Computed values

We ran HSE06 on rhombohedral Rb₂LiGaF₆ [R-3m, No. 166] and found that its theoretical band gap is 8.89 eV.
When Ca8Zn7SnO16 [P1] (no spin) is calculated with r2SCANh, the theoretical band gap is 1.95 eV.
When monoclinic CaGe(PO₄)₂ [C2/c, No. 15] is calculated with TASK, the theoretical band gap is 6.36 eV.
We ran HSE06 on orthorhombic Er₂GaS [Cmcm, No. 63] (remark: 4f levels left out) and found that its theoretical band gap is 0.00 eV.
Measurements on Zr3N4 (Pnma) find a band gap of 1.8 eV (optical absorption). When Zr3N4 [Pnma] is calculated with evGW0, the theoretical band gap is 1.97 eV.
When Li2PdBr4 [Cmce] is calculated with HSE06, the theoretical band gap is 2.27 eV.
We ran HSE06 on ZnMnGe2O6 [R3] and found that its theoretical band gap is 3.13 eV.
As measured, ZnS0.5Te0.5 (alloy) has a band gap of 2.36 eV. We ran HSE06 on tetragonal Zn₂TeS [P-4m2, No. 115] and found that its theoretical band gap is 1.93 eV.
We ran HSE06 on monoclinic Ag₂MgGeO₄ [Pc, No. 7] and found that its theoretical band gap is 2.15 eV.
We ran HSE06 on monoclinic Rb₃ReN₃ [P2₁/c, No. 14] and found that its theoretical band gap is 2.39 eV.
When orthorhombic Mg₂HgS₃ [Cmc2₁, No. 36] is calculated with HSE06, the theoretical band gap is 3.02 eV.
When trigonal Ge₂As₂Te₅ [P-3m1, No. 164] is calculated with r2SCAN+rVV10, the theoretical band gap is 0.27 eV.
We ran r2SCAN+rVV10 on cubic LiSn₃ [Pm-3m, No. 221] and found that its theoretical band gap is 0.00 eV.
When Ba4AgAuO6 [Cmcm] is calculated with HSE06, the theoretical band gap is 3.06 eV.
When Ba3SeO6 [C2/m] is calculated with r2SCAN+rVV10, the theoretical band gap is 3.43 eV.
We ran r2SCAN on monoclinic HfTi₄N₆ [C2/m, No. 12] and found that its theoretical band gap is 0.00 eV.